SnC7 (P-43m, No. 215) by PET-OMAD-S+D3(BJ) (machine-learned potential) -> arithmetic mean of the Voigt and Reuss shear moduli 198.4 GPa, E_Hill 483.1 GPa, elastic constant C11 472.1 GPa, elastic constant C12 191.4 GPa, elastic constant C44 250.3 GPa, ν_VRH 0.217
macedonite (TiPbO3) by LDA -> cell volume per atom 12.1 A^3/atom; vs measured: volume = 12.62 Å³/atom (298 K, diffraction)
AgGaOS (P3m1), at 5 GPa by PBE -> calculated E_g 0.00 eV
ZrSiO4 (C2) by PBE -> cell volume per atom 23.7 A^3/atom; vs measured: ZrSiO4 (I41/amd): volume = 10.99 Å³/atom (diffraction)
AlGaCu2O4 (C2/m, No. 12), under biaxial strain of -0.5% in the (001) plane by PBE -> longest Ga bond length in the first coordination shell 2.018 Å
Ti2LaNaO6 (P4/mmm, No. 123) by PBEsol -> density 5.082 g cm⁻³, nearest-neighbor distance averaged over all atoms 2.077 Å, lattice constant a 3.851 Å, lattice constant c 7.792 Å, average nearest-neighbor distance at the 6-coordinate Ti site 1.941 Å
HfZrW2Mo2 (Imm2), at 9 GPa by r²SCAN -> calculated E_g 0.00 eV
V2O5 (Cmmm), on the lattice of Ta2O5 by PBEsol -> average nearest-neighbor distance at the 6-coordinate V site 2.006 Å